BeZn2CdTe4 (P-42m), on the lattice of BeMgZn2Te4 by r²SCAN → mean distance to the nearest neighbour 2.564 Å, mean distance from the Cd site to its 4 nearest neighbours 2.778 Å
magnesium pyrovanadate (Mg2V2O7) (C2/m) by LDA (remark: doubtful: it includes the strain energy of another functional's geometry) → formation energy -2.85 eV per atom; vs experiment: Mg2V2O7 (phase not stated): formation enthalpy -2834.5 kJ/mol (298 K)
PNO2F6 (C2/m) by HSE06+D3(BJ) → calculated band gap 5.96 eV
Au2Bi2O2SSe (P4mm) by rVV10 → volume 19.3 Å³ per atom
HfTe (I4_1md) by optB86b-vdW → volume 23.3 Å³ per atom
ordered Sn0.5Ge0.4Si0.1 (Imm2) by GGA-PBEsol → density of states within about 0.2 eV of the Fermi level 0.095 states/eV per atom, shear modulus (Hill average) 28.04 GPa, Young's modulus (Hill average) 71.51 GPa, Poisson's ratio (Hill average) 0.275, Vickers hardness (empirical estimate) 4.234 GPa, longitudinal speed of sound in a polycrystal 4.100 km/s
Zr4Si2CN (P-3m1), -2.25% biaxial strain in the (0001) plane, other dimensions held by GGA-PBEsol (remark: without LO-TO splitting) → highest zone-center phonon 609 cm⁻¹
LiNb3O8 (Cm) by GGA-PBEsol → lowest optical phonon at the zone centre (negative if imaginary) 68.83 cm⁻¹, mean electronic relative permittivity 4.953, long-wavelength refractive index (mean over directions) 2.225
NaLiSeO4 (I-4) by SevenNet-l3i5 (machine-learned potential) → shear modulus (Hill average) 11.17 GPa, Young's modulus (Hill average) 29.93 GPa, elastic constant C11 47.76 GPa, elastic constant C12 24.10 GPa, elastic constant C13 25.55 GPa, elastic constant C33 35.93 GPa
WCrN (P4/nmm) by MACE-MPA-0 (machine-learned potential) → bulk modulus 236 GPa
MgSn5 (P-62m), +2.25% uniaxial strain along [0001] by optB88-vdW (remark: doubtful) → energy relative to the unstrained cell 2.219 meV/atom
h-boron nitride (P6_3/mmc), +1.5% uniaxial strain along [1-100], other dimensions held by LDA (remark: without LO-TO splitting) → highest zone-center phonon 1359 cm⁻¹; vs experiment: unstrained BN (hexagonal, AA' stacking, P63/mmc): highest zone-centre phonon 1366 cm⁻¹ (Raman spectroscopy)
Lu2SiSe (R-3m) by r²SCAN → resistivity from phonons at 300 K (in the basal plane) 25.49 μΩ cm, resistivity from phonons at 300 K (along c) 32.89 μΩ cm, electron-phonon coupling constant λ 0.136, electrons' mean free path at 300 K 19.85 nm
K3Cu3P2 (R-3m) by WC → lowest optical phonon at the zone centre (negative if imaginary) 86.31 cm⁻¹
BeZn4SSe4 (R3m), on the lattice of BeCd4SSe4 by HSE → calculated band gap 1.86 eV
Ta2AgAl5 (P4/mmm) by EAM (force field) (remark: without LO-TO splitting) → highest zone-center phonon 284 cm⁻¹
CaMgGe (P6_3mc) by GGA-PBEsol (remark: without LO-TO splitting) → highest zone-center phonon 284 cm⁻¹
ordered In0.2Al0.8Sb (R3m) by LDA → formation energy -0.17 eV per atom
ZrHf2S2Se4 (C2/m) by r²SCAN+rVV10 (remark: without LO-TO splitting) → highest zone-center phonon 310 cm⁻¹
ordered AlAs0.5Sb0.5 (P-4m2) by PET-OMAD-S (machine-learned potential) → volume 25.9 Å³ per atom
Zr2CO (R-3m), at 2 GPa by r²SCAN → resistivity from phonons at 300 K (in the basal plane) 12.63 μΩ cm, resistivity from phonons at 300 K (along c) 41.58 μΩ cm, electron-phonon coupling constant λ 0.471, electrons' mean free path at 300 K 7.684 nm
CsNaTe (P-6m2) by vdW-DF-cx → hole mass (harmonic mean over directions) 0.645 m_e
AgAlCOCl4 (P-1) by r²SCAN+D3(BJ) (remark: doubtful) → hole mass (harmonic mean over directions) 5.851 m_e
LaAuO2 (R-3m), +1% biaxial strain in the (0001) plane by HSE (remark: without LO-TO splitting) → highest zone-center phonon 639 cm⁻¹